crystal & space group & case & method & remark & result & observed \\
\hline
Y$_2$O$_2$(SO$_4$) (yttrium oxysulfate) & No. 15 & - & HSE06 & - & calculated E$_g$^dir 7.05 eV & - \\
In$_2$TiOF$_4$ & No. 62 & - & r2SCAN+rVV10 & - & D$_{calc}$ 4.79 g/cm3; energy relative to the most stable decomposition products 41 meV/atom; E$_{coh}$ per atom 4.78 eV atom⁻¹ & - \\
PtCdSn & P4/nmm & - & r²SCAN & - & width of the hyperbolic energy window 0.00 eV; CIELAB chroma 22; L* value 88; a* (+ red, − green) -1; CIELAB b* 22; lowest principal plasma energy 5.54 eV & - \\
SiB$_4$S$_4$ & No. 82 & - & r2SCAN+rVV10 & - & volume per atom 13.2 Å³/atom & - \\
BaMgAlI7 & P1 & - & HSE06 & - & calculated E$_g$^dir 3.94 eV; calculated band-gap energy (incl. SOC) 3.74 eV & - \\
USi$_3$ (uranium trisilicide) & No. 221 & - & r²SCAN & - & net spin moment 0.00 μ_B/atom & - \\
CoCu$_2$Be$_2$ & No. 139 & - & r2SCAN+rVV10 & - & D$_{calc}$ 7.21 g/cm3; energy relative to the most stable decomposition products -5 meV/atom; E$_{coh}$ per atom 4.37 eV atom⁻¹; DOS(E$_F$) 0.21 per eV per atom & - \\
Cs$_2$NaSbF$_6$ & No. 160 & - & r²SCAN & - & volume per atom 29.1 Å³/atom & - \\
PrRh2IrB2 & Cmmm & - & r2SCAN+rVV10 & - & maximum plasma frequency 6.80 eV; ratio of the largest to the intermediate principal plasma frequency 2.1 & - \\
ScHfNi$_2$H$_6$ & No. 38 & - & r²SCAN & - & D$_{calc}$ 7.48 g/cm3; energy relative to the most stable decomposition products -4 meV/atom; E$_{coh}$ per atom 3.85 eV atom⁻¹; DOS(E$_F$) 0.31 per eV per atom & - \\
LiCa3NbN4 & P-1 & - & r²SCAN & - & D$_{calc}$ 3.35 g/cm3; energy relative to the most stable decomposition products 26 meV/atom; E$_{coh}$ per atom 4.93 eV atom⁻¹ & - \\
KBaBi$_2$O$_6$ & No. 225 & - & r²SCAN & - & enthalpy of formation -1.66 eV atom⁻¹ & - \\
CsBiF$_6$ (cesium hexafluorobismuthate) & No. 148 & - & r²SCAN & - & enthalpy of formation -2.40 eV atom⁻¹ & - \\
Cs$_2$AgClF$_8$ & No. 71 & - & r²SCAN & - & volume per atom 18.3 Å³/atom & - \\
NaHg & No. 139 & - & PBEsol & - & calculated energy band gap 0.00 eV & - \\
CsCa$_2$V$_3$O$_{10}$ & No. 123 & - & r²SCAN & or more & heaviest principal electron mass 50 m₀; m$_h$* along the heaviest direction 50 m₀ & - \\
V$_2$Ru & No. 139 & - & r²SCAN & - & net spin moment 0.00 μ_B/atom & - \\
Na$_3$LuF$_6$ & No. 7 & - & r²SCAN & - & enthalpy of formation -3.52 eV atom⁻¹ & - \\
β-copper(I) iodide & No. 164 & - & HSE06+D3 & - & volume per atom 25.3 Å³/atom & CuI (F-43m): volume 29.08 Å³/atom (diffraction) \\
RbSc$_5$Te$_8$ & No. 12 & temperature: 300 & Boltzmann equation in PET-MAD, on a structure that the potential relaxed and DFT didn't & - & direction-averaged lattice thermal conductivity at 300 K from the phonon BTE with a machine-learning interatomic potential 0.85 W m⁻¹ K⁻¹; largest principal value of the lattice thermal conductivity tensor at 300 K (machine learning interatomic potential, phonon BTE) 1.20 W m⁻¹ K⁻¹; smallest eigenvalue of κ$_{lat}$ (ML potential, phonon BTE, T = 300 K) 0.57 W m⁻¹ K⁻¹; max-to-min anisotropy ratio of the phonon thermal conductivity at 300 K from BTE calculations with a machine-learned force field 2.11; average isotopically pure lattice thermal conductivity at 300 K (BTE, machine-learning potential) 0.86 W m⁻¹ K⁻¹; MLIP-BTE average phonon linewidth normalized by frequency at 300 K 3.8 % & - \\
BaAl2O4 & P6322 & - & r²SCAN & - & calculated E$_g$^dir 4.69 eV & BaAl2O4 (P63): optical gap 6.5 eV (roughly, at 10 K, by ultraviolet excitation spectroscopy, on a powder) \\
Zr3Ga5 & Cmcm & - & r²SCAN & - & D$_{calc}$ 7.28 g/cm3; energy relative to the most stable decomposition products -4 meV/atom; E$_{coh}$ per atom 4.58 eV atom⁻¹; DOS(E$_F$) 0.34 per eV per atom & - \\
LiZn$_3$AsSe$_2$ & No. 44 & - & a fit to the RPA's screening (on r2SCAN's bands) & - & screening wavenumber 1.20 Å⁻¹ & - \\
Mg2Co3Al2 & I4/mmm & - & r²SCAN & - & calculated energy band gap 0.00 eV & - \\
La$_2$MgO$_4$ & No. 64 & - & HSE06 & - & calculated E$_g$^dir 4.56 eV & - \\
HfBe2 & P63/mmc & - & r²SCAN & - & D$_{calc}$ 8.33 g/cm3; E$_{coh}$ per atom 4.86 eV atom⁻¹; DOS(E$_F$) 0.216 per eV per atom & HfBe2 (P6/mmm): density 8.322 g/cm³ (X-ray density) \\
Li$_4$Ba$_3$SrF$_{12}$ & No. 229 & - & r²SCAN & - & net spin moment 0.00 μ_B/atom & - \\
Ba$_2$GeTe$_4$ & No. 11 & - & r²SCAN & - & enthalpy of formation -1.24 eV atom⁻¹ & - \\
Sr$_3$NiGe$_5$ & No. 189 & - & PBEsol & - & calculated energy band gap 0.00 eV & - \\
KNa$_2$B$_3$O$_6$ & No. 15 & - & r²SCAN & without LO-TO splitting & maximum zone-center phonon frequency (no LO-TO splitting) 1565 cm⁻¹ & - \\
Th$_3$CSb & No. 63 & - & r²SCAN & - & D$_{calc}$ 10.51 g/cm3; energy relative to the most stable decomposition products 16 meV/atom; E$_{coh}$ per atom 6.25 eV atom⁻¹; DOS(E$_F$) 0.73 per eV per atom & - \\
AuGa8 & I4/mmm & - & PBEsol & - & net spin moment 0.00 μ_B/atom & - \\